Computed values

[TM] Al3PAs2 (I4/mmm) (remark: doubtful: it includes the strain energy of another functional's geometry): formation energy = -0.24 eV/atom
[r²SCAN+rVV10] In2SnF4 (I4/mmm): formation energy = -2.05 eV/atom
[GGA-PBEsol] ordered Ba0.25Sr0.75O (Pm-3m), +1% biaxial strain in the (001) plane: lowest optical phonon at the zone centre (negative if imaginary) = 71.88 cm⁻¹
[GGA-PBEsol] OsAlO4 (P2_1/c): density = 7.939 g/cm³, mean distance to the nearest neighbour = 1.907 Å, lattice constant a = 5.336 Å, lattice constant b = 4.461 Å, lattice constant c = 5.370 Å, β of the conventional cell = 113.0 °
[HSE] tin(II) telluride (SnTe) (P3m1): calculated band gap = 0.00 eV; vs lab value: SnTe (phase not stated): band gap = 0.3 eV (4 K, approximate)
[GGA-PBEsol] B3 magnesium selenide: bulk modulus = 48 GPa; vs lab value: MgSe (Fm-3m): bulk modulus = 62.8 GPa (powder, energy-dispersive X-ray diffraction under pressure)
[r²SCAN+D4] Al3BN4 (P-43m), at 4.5 GPa (remark: without LO-TO splitting): highest zone-center phonon frequency = 806 cm-1
[GLLB-SC] KBiO2 (C2/c), +2% biaxial strain in the (010) plane: calculated smallest direct gap = 3.535 eV
[optB88-vdW] RbKMgCl4 (I4mm) (remark: doubtful: it includes the strain energy of another functional's geometry): formation energy = -2.22 eV/atom
[r²SCAN] ordered Cd0.5Zn0.5SiSb0.5P1.5 (P1), at 4 GPa: calculated band gap = 1.16 eV
[TM] IrCu (P4/nmm): density of states within about 0.2 eV of the Fermi level = 0.685 states/eV per atom, mean Fermi velocity = 3.500 10⁵ m/s
[r²SCAN] ordered CdS0.6Se0.4 (I-4m2): volume = 26.7 Å³/atom
[r²SCAN] Lu2Mg (P6_3/mmc): volume = 27.1 Å³/atom
[r²SCAN] gallium vanadate (GaVO4) (I4_1/amd), on the lattice of ScVO4 (remark: without LO-TO splitting): highest zone-center phonon frequency = 838 cm-1
[MS1] NaLiMgTe2 (P3m1): formation energy = -1.04 eV/atom
[PET-OMat-S+D3(BJ) (machine-learned potential)] AlGaS3 (Cc): volume = 21.1 Å³/atom
[r²SCAN+rVV10] ScTaTi2P2 (I4mm): volume = 15.5 Å³/atom
[GGA-PBEsol] ordered ZrPTe0.5Se0.5 (Imm2): bulk modulus = 110 GPa
[r²SCAN50] CdSbBr (P2_1/m): calculated band gap = 3.21 eV
[r²SCAN] Ba4MnZn3Ge4 (I-42m) (remark: without LO-TO splitting): highest zone-center phonon frequency = 194 cm-1
[PET-OMat-S+D3(BJ) (machine-learned potential)] Na2CdCl2Br2 (I4/mmm) (remark: without LO-TO splitting): highest zone-center phonon frequency = 272 cm-1
[revTPSS] RbCrS2 (R3m): calculated band gap = 1.44 eV
[GGA-PBEsol] PdInO2 (R-3m): formation energy = -0.97 eV/atom
[r²SCAN] ordered CaIn0.5Ga0.5As (P4mm), at 3 GPa: volume = 24.4 Å³/atom